Computed values

* KCdSb [P4/nmm], -3% biaxial strain in (001), no Poisson relaxation: DFT (LDA) (remark: without LO-TO splitting) ω_max(Γ) 166 cm^-1
* ZnAl₂ [P3̄m1], -2% isotropic strain within the (0001) plane: DFT-PBE DOS near EF (about ±0.2 eV) 0.355 states/eV per atom, mean Fermi velocity ⟨vF⟩ 12.56 10⁵ m/s, E_strained − E_unstrained 9.070 meV per atom, mean in-plane stress (negative in compression) -4.079 GPa
* Na₂MnF₄ [I4/mmm]: DFT-PBE net magnetic moment μ 0.00 μ_B/atom
* ZrNb₃Si₄ [Pm]: DFT-PBE volume per atom 16.0 Å3/atom
* La2ScAlO6 [C2/m]: DFT (LDA) volume per atom 11.6 Å3/atom
* scheelite-type cerium arsenate: MACE-MPA-0 (machine-learned potential) bulk modulus 119 GPa
* B3 zinc oxide: DFT-PBEsol volume per atom 11.8 Å3/atom; vs lab value: ZnO (P63mc): volume 11.90 Å³/atom (298 K, diffraction)
* Zr3Fe3SnSi5 [Immm]: DFT-PBE volume per atom 15.0 Å3/atom
* Sn₄ZnSe₅ [I4/mmm]: DFT-PBEsol length of lattice vector a 4.169 angstrom, cell length c 28.95 angstrom, ρ_calc 6.171 g/cm^3, mean distance to the closest neighbouring atom 2.731 angstrom, minimum first-shell coordination distance d_min of Se 2.541 angstrom, longest Se–neighbour distance in the first coordination sphere 3.084 angstrom
* MoSeTe [R3m], -2.4% isotropic strain within the (0001) plane: PBE+D3(BJ) softest optical mode frequency at q = 0 (negative if unstable) 139.0 cm^-1
* K₆ZnSe₄ [P6₃mc]: DFT-r2SCAN average electron effective mass 0.32 m₀
* Nb2AsP [Imm2], +2% biaxial strain in the (001) plane, other dimensions held: DFT-PBE E_strained − E_unstrained 17.54 meV per atom, mean in-plane stress (negative in compression) 7.969 GPa
* SnTiO₃ [Amm2], at a pressure of 2.5 GPa: DFT-r2SCAN hole effective mass (harmonic mean over directions) 0.463 m₀
* disilicon dinitride oxide [Cmc2₁], +3% isotropic strain within the (001) plane: DFT-PBEsol (remark: without LO-TO splitting) ω_max(Γ) 994 cm^-1
* triiron silicide [Fm3̄m]: DFT-PBE heat of formation -0.32 eV atom⁻¹; vs lab value: formation enthalpy -93.8 kJ/mol (298 K)
* BaPd₂Sb₂ [P4/mmm], -2% isotropic strain within the (001) plane: DFT-PBEsol DOS near EF (about ±0.2 eV) 0.529 states/eV per atom, E_strained − E_unstrained 7.760 meV per atom, mean in-plane stress (negative in compression) -2.400 GPa
* ScAl₃O₆ [Cm]: DFT-PBE ρ_calc 3.711 g/cm^3, mean distance to the closest neighbouring atom 1.877 angstrom, length of lattice vector a 10.93 angstrom, b lattice parameter 2.960 angstrom, cell length c 6.385 angstrom, β angle of the conventional unit cell 105.9 degrees
* ScInO3 [R3c], +0.5% biaxial strain in the (10-10) plane: RPBE calculated lowest direct band-gap energy E_dir 2.474 eV
* Sn₄SSe₂Te [Cm]: PET-OMat-S (machine-learned potential) GH 12.51 GPa, Hill-averaged Young's modulus 32.86 GPa, isotropic Poisson ratio (VRH) 0.313, polycrystalline longitudinal elastic wave velocity vl 2.831 km s⁻¹, polycrystalline transverse sound velocity 1.476 km s⁻¹, Debye characteristic temperature from elastic data 160.7 K
* Co₃Ni₂Si₁₀ [R3̄m]: DFT-PBEsol volume per atom 12.6 Å3/atom
* α-LiAlO2 [R-3m]: DFT (LDA) average electron effective mass 0.54 m₀
* gallium telluride, 2D sheet: DFT-PBEsol length of lattice vector a 4.052 angstrom, mean distance to the closest neighbouring atom 2.551 angstrom, distance between the outermost atomic planes 4.988 angstrom, minimum first-shell coordination distance d_min of Ga 2.437 angstrom, longest Ga–neighbour distance in the first coordination sphere 2.664 angstrom
* CdSn₃O₄ [P4mm]: optB88-vdW heat of formation -1.37 eV atom⁻¹
* LaYAl2O6 [P4/mmm]: DFT-PBE average electron effective mass 0.53 m₀
* Hf₂GeSiO₈ [I4̄], -1.5% isotropic strain within the (110) plane: DFT-PBE mean in-plane stress (negative in compression) -5.665 GPa
* Bi₂Sb₄Te₉, 2D sheet, isotropic in-plane strain of +1%: rSCAN calculated lowest direct band-gap energy E_dir 1.059 eV
* cubic lead fluoride: DFT-PBEsol (remark: without LO-TO splitting) ω_max(Γ) 249 cm^-1; vs lab value: highest zone-centre phonon 257 cm⁻¹ (300 K, Raman scattering)
* ordered Cd₀.₇₅Zn₀.₂₅Se [P2₁]: DFT-PBE heat of formation -0.60 eV atom⁻¹
* YSiGeNbO₈ [I4̄m2]: DFT-HSE06 calculated electronic band gap 4.64 eV
* HfVSe₄ [Pc], -0.75% isotropic strain within the (001) plane: DFT (LDA) calculated electronic band gap 0.00 eV
* YSc₂In₂N₅ [Imm2], +0.8% isotropic strain within the (001) plane: DFT-HSE06 calculated electronic band gap 2.37 eV
* aluminum phosphide [R3̄m], at the lattice parameters of GaP: DFT-PBEsol bulk modulus 89 GPa; vs lab value: unstrained AlP (F-43m): bulk modulus 95 GPa